We ran DFT-PBEsol on InCu7O4 (space group C2/m) (remark: doubtful: the gap is so narrow that the bands may be inverted) and found that its mean electron effective mass is 0.14 m_e.
When TaS₂H (space group R3m) is calculated with r²SCAN+D3(BJ), the volume is 15 Å³/atom.
We ran DFT-r2SCAN on Pt₃Tl₇ intermetallic (space group Im3̄m) and found that its density is 13.99 g/cm³, its mean distance to the nearest neighbour is 2.895 Å, its lattice constant a is 9.856 Å and its mean distance from the Tl site to its first shell of neighbours is 2.999 Å.
When unstrained Cu2ZnSiSe4 (wurtz-stannite, Pmn21) is measured, the band gap is 2.2 eV (300 K, indirect). When wurtzite-stannite copper zinc silicon selenide (+1% biaxial strain parallel to (010)) is calculated with SCAN+rVV10, the calculated band gap is 0.8 eV.
When the copper iron aluminum oxide Cu₂FeAlO₄ (space group P3̄m1) is calculated with DFT (LDA) (remark: doubtful: it includes the strain energy of another functional's geometry), the formation energy is -1.8 eV/atom.
We ran DFT (LDA) on InScN2 (space group P-3m1) (P-3m1 order with 50% unlike pairs) and found that its calculated band gap is 1.1 eV.
We ran OFR2 on Co6Ga5Ge (space group Cmmm) (spins ferromagnetic) and found that its density of states within about 0.4 eV of the Fermi level is 0.489 states/eV per atom, its spin polarisation near the Fermi level is 33.56 % and its largest spin moment on one atom is 0.503 μB.
When HgMnSeTe (space group P3m1) is calculated with PBEsol+DMFT, the largest lasting moment of a d shell in the paramagnet is 4.538 μB and the largest instantaneous moment of a d shell is 4.577 μB.
When Nb₅CrMn₄ intermetallic (space group P4/mmm) (-1.5% biaxial strain parallel to (001)) is calculated with PET-OMat-S (machine-learned potential), the energy relative to the unstrained cell is 8.707 meV/atom and the mean in-plane stress, positive in tension is -6.507 GPa.
As measured, InSeI (I41/a) has a volume of 36.45 Å³/atom (diffraction). We ran PET-OMat-S+D3(BJ) (machine-learned potential) on indium selenide iodide (space group P3m1) and found that its volume is 31 Å³/atom.
Experimentally, C22H12N2O2S (P-1) has a = 7.175, b = 10.612, c = 10.682 Å (173.1 K, X-ray diffraction, on the paper's own axes). When C22H12N2O2S (space group P-1) is calculated with rVV10, the lattice constant a is 7.117 Å, the lattice constant b is 10.50 Å, the lattice constant c is 10.60 Å, the density is 1.582 g/cm³, the mean distance to the nearest neighbour is 1.207 Å and the shortest distance from O to its first shell of neighbours is 1.456 Å.
When TaNi₇ intermetallic (space group Fm3̄m) (constrained to the CrNi₇ lattice) is calculated with DFT-PBEsol, the density of states within about 0.2 eV of the Fermi level is 1.226 states/eV per atom, the spin polarisation near the Fermi level is -19.25 % and the largest spin moment on one atom is 0.259 μB.